Simulation summary

crystal & symmetry & system & theory & remark & formation enthalpy [eV per atom] & measured \\
\hline
trigonal strontium calcium magnesium hydride (SrCaMgH6) & P-3m1 & 2/2 superlattice & HSE & - & -0.5 & - \\
hexagonal dysprosium trihydride (DyH3) & P63/mmc & - & GGA-PBEsol & - & -0.6 & - \\
orthorhombic ZrPdPtSiGe & C222 & 2/2 superlattice & PET-OMAD-S (machine-learned potential) & - & -0.8 & - \\
LaPdGa2 & Cmcm & - & r²SCAN & - & -0.9 & - \\
RhGe & Pnma & - & HSE & - & -0.7 & formation enthalpy = -113.8 kJ/mol (direct synthesis calorimetry) \\
orthorhombic Mn10FeCo intermetallic & Cmmm & 1/1 superlattice & GGA-PBEsol & doubtful & 0.0 & - \\
orthorhombic LaScW2Fe2 intermetallic & Pmna & 2/2 superlattice & r²SCAN & doubtful: it relaxed to a cell whose proportions differ from the given one's by over 8% & 0.3 & - \\
LiYbAg2SbP & P3m1 & 1 + 1 superlattice & r²SCAN & - & -0.6 & - \\